Simulation summary

Within HSE06, Au1 La1 O3 in No. 15 is found to have an atomic volume of 15 Å³/atom. In the lab, Au1 La1 O3 (Pbcm) shows a volume of 15.02 Å³/atom (diffraction).
F6 Na1 V2 in No. 12 was studied in r2SCAN, where its atomic volume equals 13 Å³/atom.
Cs5Na4Ce3F18 in P1 was studied in r²SCAN+U, where its atomic volume equals 19 Å³/atom.
Ir2 Mn1 Se4 in No. 227 was studied in r²SCAN+rVV10, where its atomic volume equals 21 Å³/atom.
Ni3UO6 in Cmc21 was studied in r²SCAN+rVV10, where its atomic volume equals 11 Å³/atom.
Within PBE, CsCdP in P4/nmm is found to have an atomic volume of 31 Å³/atom.
sodium metaperiodate (NaIO4) in No. 14 was studied in HSE06, where its atomic volume equals 13 Å³/atom. Experimentally, NaIO4 (I41/a) has a volume of 14.18 Å³/atom (diffraction).
Within r2SCAN, Ca1 F6 Li1 Ni1 in No. 15 is found to have an atomic volume of 12 Å³/atom.
Na2Mn3S4 in I-42m was studied in r2SCAN, where its atomic volume equals 24 Å³/atom.
Br3 Cl1 In1 K3 in No. 221 was studied in r2SCAN, where its atomic volume equals 35 Å³/atom.
Within r²SCAN+rVV10, K2Lu2GeSe5 in R3m is found to have an atomic volume of 27 Å³/atom.
B3 Lu1 O6 in No. 29 was studied in r2SCAN, where its atomic volume equals 8 Å³/atom.
Co1 K1 O2 in No. 19 was studied in r²SCAN+U, where its atomic volume equals 16 Å³/atom. As measured, Co1 K1 O2 (P4/nmm) has a volume of 14.36 Å³/atom (diffraction).
A-site-ordered perovskite TmCu3Fe4O12 in No. 204 was studied in r²SCAN+U, where its atomic volume equals 10 Å³/atom. Experiment gives it a volume of 9.76 Å³/atom (300 K, diffraction).
Ag1 Ca2 Li1 Sr1 in No. 38 was studied in r2SCAN, where its atomic volume equals 34 Å³/atom.
Within r2SCAN, Al4 Er1 Ni1 in No. 63 is found to have an atomic volume of 17 Å³/atom.